Ta₃TiV₆W₂ in R3m, No. 160
functional: HSE06
computed band gap: 0.00 eV

(010) Ir₇Rh₃ surface in C2/m, No. 12, 7.6 Å film
functional: HSE03
computed band gap: 0.00 eV

MgBe2P2 in P-3m1, (11-20) surface, 5.4 Å film
functional: HSEsol
computed band gap: 1.08 eV

ZrNbN in P4/nmm, No. 129
functional: HSE06
computed band gap: 0.00 eV

(112̄0) TiZnGa surface in P6̄m2, No. 187, 16.7 Å film
functional: HSEsol
computed band gap: 0.00 eV

NiO2 in P63mc, sheet, 1 layer
functional: r2SCAN+D3(BJ)
computed band gap: 1.85 eV

(101) Sr₃Ga₂O₆ surface in I4/mmm, No. 139, 7.6 Å film
functional: HSE06
computed band gap: 3.12 eV

(110) VCu₃O₆ surface in Cmc2₁, No. 36, 13.2 Å film
functional: HSEsol
computed band gap: 1.96 eV

(100) KCdAs surface in P4/nmm, No. 129, 4.5 Å film
functional: HSE06
computed band gap: 0.94 eV

Ni₂AgIn₂, (0001)-oriented slab, about 10 Å thick (on the ordered crystal's own axes), with Bi for the outermost In
functional: WC
computed band gap: 0.00 eV

Ta4Mo in R-3m, (0001) surface, 14.1 Å film
functional: PBEsol+DMFT
computed band gap: 0.00 eV

(110) Ta₂AuAl surface in P4mm, No. 99, 4.0 Å film
functional: HSE06
computed band gap: 0.00 eV

(010) Ru₂Si surface in Pnma, No. 62, 6.0 Å film
functional: r²SCAN
computed band gap: 0.00 eV

AgAuIn₂Sn₂ in P4̄m2, No. 115
functional: r²SCAN
computed band gap: 0.00 eV

Ba2Nb2O7 in C2/m, (110) surface, 18.6 Å film
functional: PBEsol
computed band gap: 4.14 eV

(100) Ti₄NbN₄ surface in I4/m, No. 87, 10.0 Å film
functional: HSE06
computed band gap: 0.00 eV

Np₂Ni₂In in P4/mbm, No. 127
functional: HSEsol
remark: not the ground state
computed band gap: 0.00 eV

(101̄1) Ta₅Ni₈ surface in R3̄m, No. 166, 4.1 Å film
functional: HSE06
computed band gap: 0.00 eV

(001) body-centered cubic vanadium surface, 5.9 Å film
functional: PBEsol
computed band gap: 0.00 eV
measured: bulk V (Im-3m): band gap 0 eV (a metal, no gap)

Cs2In2As2S, (110) film, about 12 Å thick (on the ordered crystal's own axes), with Rb for the outermost Cs
functional: SCAN+rVV10
computed band gap: 1.30 eV

ordered Cs₀.₅Rb₀.₅AuS₀.₅Se₀.₅ in Pm, No. 6
functional: mBJ
computed band gap: 2.29 eV

Cu₈Sb, (110)-oriented slab, about 11 Å thick
functional: LDA
computed band gap: 0.00 eV

niobium ditelluride in P6̄m2, No. 187, 2D slab, 2 layers
functional: HSEsol
computed band gap: 0.00 eV
measured: bulk NbTe2 (phase not stated): band gap 0 eV (metallic, no gap)

Ga2Al3P5 in R3m, (11-20) surface, 7.7 Å film
functional: HSE06
computed band gap: 2.03 eV

U3Si in I4/mcm, (101) surface, 7.3 Å film
functional: r²SCAN
computed band gap: 0.00 eV
measured: bulk U3Si (I4/mcm): band gap 0 eV (metallic, no gap)

(100) SrScHfPt₂ surface in I4̄m2, No. 119, 6.8 Å film
functional: HSE06
computed band gap: 0.00 eV

(112̄0) MgZnGa surface in P6̄m2, No. 187, 13.0 Å film
functional: HSEsol
computed band gap: 0.00 eV

(010) Lu₂S₂Te surface in Immm, No. 71, 5.2 Å film
functional: HSE06
computed band gap: 3.32 eV

Sr₄Ni₄SbAs₃N₂ in P1, No. 1
functional: HSE06
computed band gap: 0.00 eV

(112̄0) ordered Cd₀.₂Hg₀.₈Se₀.₄Te₀.₆ surface in R3m, No. 160, 6.8 Å film
functional: HSE12s
computed band gap: 1.50 eV

(100) RuRh₂Pt surface in I4̄m2, No. 119, 7.6 Å film
functional: TM
computed band gap: 0.00 eV

Fr₃CsH₄O₄ in P1, No. 1
functional: HSE06
computed band gap: 4.48 eV